Task: estimate the G0W0 with spin-orbit coupling result for TlYO3 (space group P-3c1).
Answer: calculated electronic band gap 2.38 eV

Q: What does r2SCAN give for MnFe2CoAl4 (space group P4/mmm)?
A: The calculated electronic band gap is 0.00 eV.

Task: estimate the HSE06 result for Ge7Se8 (space group Amm2).
Answer: calculated electronic band gap 0.85 eV

Task: estimate the HSE06 result for zinc-blende Sn0.5Si0.5.
Answer: calculated electronic band gap 1.07 eV

Q: What does HSE06 give for MgGaAlO4 (space group Imma)?
A: The calculated electronic band gap is 5.35 eV.

Task: estimate the HSE06 result for Ba2Bi2TiNb2O12 (space group R-3m).
Answer: calculated electronic band gap 3.65 eV

Q: What does r2SCAN give for Cs2BiSb (space group P2_12_12_1)?
A: The calculated electronic band gap is 0.70 eV.

Q: What does DD-RSH-CAM with spin-orbit coupling give for cubic barium stannate?
A: The calculated electronic band gap is 3.70 eV.
When it is measured, the band gap is 3.1 eV (perovskite).

Q: What does r2SCAN give for K14TlY10Sc5S30 (space group C2/m)?
A: The calculated electronic band gap is 2.51 eV.

Task: estimate the r2SCAN result for NaSrMgGaSe4 (space group I-4).
Answer: calculated electronic band gap 2.77 eV

Task: estimate the HSE06 result for KNaHCl (space group R3m).
Answer: calculated electronic band gap 4.87 eV

Task: estimate the r2SCAN result for ScZr4C4O (space group I4/mmm).
Answer: calculated electronic band gap 0.00 eV

Task: estimate the r2SCAN result for Cr2BeSi3 (space group P3_112).
Answer: calculated electronic band gap 0.00 eV

Q: What does G0W0 with spin-orbit coupling give for GePO3N (space group P1)?
A: The calculated electronic band gap is 6.97 eV.

Q: What does HSE06+D3 give for tungsten sulfoselenide (WSeS) (space group R3m)?
A: The calculated electronic band gap is 1.23 eV.
In experiments on WSeS (R3m), the optical gap is 1.77 eV (film, 1 layer, 295 K, micro-photoluminescence peak).

Q: What does DD-RSH-CAM with spin-orbit coupling give for ZnHfN2 (space group P3m1)?
A: The calculated electronic band gap is 3.56 eV.

Q: What does HSE06 give for K4ZrTe4 (space group P2_1/c)?
A: The calculated electronic band gap is 2.84 eV.

Task: estimate the HSE06 result for arsenopyrite-type OsAsS.
Answer: calculated electronic band gap 1.92 eV
In experiments on OsAsS (P21/c), the optical gap is 1.3 eV (298 K, approximate value, diffuse reflectance).

Q: What does GW (G0W0@r2SCAN) give for delafossite cuprous aluminate (space group R-3m) (start: r²SCAN)?
A: The calculated electronic band gap is 3.10 eV.

Q: What does HSE06 give for BeSi2O5 (space group Pnma)?
A: The calculated electronic band gap is 6.77 eV.

Task: estimate the HSE06 result for Lu2ScGaO6 (space group P2_1/c).
Answer: calculated electronic band gap 6.50 eV

Task: estimate the HSE06 result for AuTa3O8 (space group Ibam).
Answer: calculated electronic band gap 2.68 eV

Task: estimate the HSE06 result for LaAlTeO6 (space group P-6c2).
Answer: calculated electronic band gap 5.41 eV

Task: estimate the HSE06 result for YSb3Te7Se2 (space group C2221).
Answer: calculated electronic band gap 1.08 eV

Task: estimate the HSE06 result for LiTiNbO5 (space group I4/m).
Answer: calculated electronic band gap 2.91 eV

Task: estimate the HSE06 result for Zr3Pt3Sb4 (space group I-43d).
Answer: calculated electronic band gap 1.09 eV

Task: estimate the HSE06 result for KCd3InTe5 (space group P213).
Answer: calculated electronic band gap 2.41 eV

Q: What does HSE06 give for AlGeSe3 (space group R-3)?
A: The calculated electronic band gap is 2.13 eV.

Task: estimate the r2SCAN result for Nb11Tc6H (space group I-4m2).
Answer: calculated electronic band gap 0.00 eV

Q: What does r2SCAN give for Mg2PdSb (space group F-43m)?
A: The calculated electronic band gap is 0.00 eV.

Task: estimate the HSE06 result for PbSnTeSe (space group R3m) (remark: without spin-orbit coupling).
Answer: calculated electronic band gap 0.42 eV

Q: What does r2SCAN+rVV10 give for indium monosulfide (InS) (space group P6_3mc)?
A: The calculated electronic band gap is 1.12 eV.
In the lab, InS (orthorhombic, Pnnm) shows a band gap of 2.11 eV (single crystal, 10 K, optical absorption).